Computed values

[rev-vdW-DF2] IrNO₂F₆ [Cmmm, orthorhombic]: formation energy = -1.15 eV/atom
[r²SCAN+SOC] Zr₂WSi₂ [P4/mbm, tetragonal]: formation energy = -0.78 eV/atom
[DFT-PBEsol] ordered CuBTe₀.₂₅S₀.₂₅Se₁.₅ [P1, triclinic]: formation energy = -0.12 eV/atom
[DFT-PBEsol] ScTa2Ga4 [I4/mmm]: formation energy = -0.41 eV/atom
[DFT (r2SCAN)] Sr₅TaSb₃O₁₅ [P3m1, trigonal]: formation energy = -2.61 eV/atom
[DFT (LDA)] V₃Pt [Pm3̄m, cubic]: formation energy = -0.24 eV/atom
[DFT-PBEsol] Ba₈LaYN₁₀ [P4, tetragonal]: formation energy = -0.34 eV/atom
[r²SCAN+D3(BJ)] Y₂H₂FBr₃ [P3m1, trigonal]: formation energy = -2.18 eV/atom
[DFT (LDA)] MgVRh₂ [Fm3̄m, cubic] (remark: doubtful: it includes the strain energy of another functional's geometry): formation energy = -0.38 eV/atom
[PET-OMat-S (machine-learned potential)] ZrNi₂P₂ [I4/mmm, tetragonal]: formation energy = -0.88 eV/atom
[DFT-PBEsol] YNiSe₃ [Pnma, orthorhombic]: formation energy = -1.03 eV/atom
[rev-vdW-DF2] CdGeIn₂O₅ [P3m1, trigonal]: formation energy = -1.30 eV/atom
[r²SCAN+rVV10] vanadium aluminum carbide MAX phase (remark: doubtful: it includes the strain energy of another functional's geometry): formation energy = -0.60 eV/atom [observed: formation enthalpy = -188 kJ/mol (give or take 0.037, at 298 K, from a reaction's equilibrium temperature)]
[SevenNet-0 (machine-learned potential)] Pb₅HgS₄Se₂ [P6̄m2, hexagonal]: formation energy = -0.39 eV/atom
[vdW-DF3-opt1] TiNb₂Sn [P4₂/mmc, tetragonal]: formation energy = -0.21 eV/atom
[r²SCAN+D3(BJ)] Cu₂WCl₆ [R3, rhombohedral]: formation energy = -0.76 eV/atom